Computed values

According to PBEsol, YSbSe in I4/mmm has a crystallographic density D_x of 6.522 g/cm³, an average nearest-neighbor distance of 2.887 Å, a lattice constant a of 4.090 Å, a lattice constant c of 17.63 Å and a mean Y-site bond distance (CN = 9) of 3.121 Å. At the PBEsol level, MgHg3SeTe3 in Amm2 shows a crystallographic density D_x of 6.901 g/cm³, an average nearest-neighbor distance of 2.723 Å, a lattice constant a of 4.541 Å, a length of lattice vector b of 9.039 Å, a lattice constant c of 12.75 Å and a mean Hg-site bond distance (CN = 4) of 2.775 Å. At the PBEsol level, MgSn2HgTe4 in P2/m shows a crystallographic density D_x of 7.011 g/cm³, an average nearest-neighbor distance of 3.020 Å, a lattice constant a of 7.491 Å, a length of lattice vector b of 4.316 Å, a lattice constant c of 7.614 Å and an angle β between the conventional lattice vectors a and c of 110.6 °. At the r²SCAN level, BaTl2S4 in Cccm shows a crystallographic density D_x of 5.453 g/cm³, an average nearest-neighbor distance of 2.612 Å, a lattice constant a of 6.775 Å, a length of lattice vector b of 10.89 Å, a lattice constant c of 11.13 Å and a mean S-site bond distance (CN = 2) of 2.576 Å. According to r²SCAN, Y2Mn2Ga in Cmmm has a crystallographic density D_x of 6.065 g/cm³, an average nearest-neighbor distance of 2.542 Å, a lattice constant a of 3.458 Å, a length of lattice vector b of 12.86 Å, a lattice constant c of 4.400 Å and a mean Mn-site bond distance (CN = 9) of 2.744 Å. According to r2SCAN+rVV10, Ga2SiGeTe2 in Cm has a crystallographic density D_x of 5.059 g/cm³, an average nearest-neighbor distance of 2.486 Å, an avg. distance from Ge to its 4 NNs of 2.435 Å and an avg. distance from Si to its 4 NNs of 2.424 Å. At the r²SCAN level, CdO in Fm-3m (+0.8% biaxial strain in the (001) plane) shows a crystallographic density D_x of 8.120 g/cm³, an average nearest-neighbor distance of 2.334 Å, a shortest center-to-vertex distance in the O coordination polyhedron of 2.334 Å, a longest O–X distance (X = first-shell neighbor) of 2.372 Å and a strain component in the direction normal to (001) of -0.798 %. Experiment gives unstrained CdO (Fm-3m) a density of 8.15 g/cm³ (293 K, crystalline). According to r²SCAN, La2InCuSi2 in P-6m2 has a crystallographic density D_x of 5.988 g/cm³, an average nearest-neighbor distance of 2.733 Å, a lattice constant a of 4.323 Å, a lattice constant c of 8.781 Å and a mean In-site bond distance (CN = 3) of 2.496 Å. At the r²SCAN level, Nb5Ag in Cmmm shows a crystallographic density D_x of 8.878 g/cm³, an average nearest-neighbor distance of 2.797 Å, a lattice constant a of 4.687 Å, a length of lattice vector b of 13.54 Å, a lattice constant c of 3.374 Å and a mean Ag-site bond distance (CN = 14) of 3.052 Å. According to r²SCAN, pyrite-type PtSb2 in Pa-3 has a crystallographic density D_x of 10.59 g/cm³, an average nearest-neighbor distance of 2.697 Å, a lattice constant a of 6.504 Å and an average distance from the Sb site to the atoms in its nearest-neighbour shell of 2.697 Å. In experiments on PtSb2 (Pa-3), the density is 10.91 g/cm³ (geversite, pyrite type) and a = 6.44 Å. At the r²SCAN level, ordered In0.375Ga0.625As in P3m1 shows a crystallographic density D_x of 5.393 g/cm³, an average nearest-neighbor distance of 2.497 Å, a lattice constant a of 4.110 Å, a lattice constant c of 27.21 Å and a mean As-site bond distance (CN = 4) of 2.530 Å. At the r²SCAN level, Zr3Cu2NiGa3 in P-62m shows a crystallographic density D_x of 7.736 g/cm³, an average nearest-neighbor distance of 2.556 Å, a lattice constant a of 6.515 Å, a lattice constant c of 3.904 Å and a mean Cu-site bond distance (CN = 9) of 2.684 Å.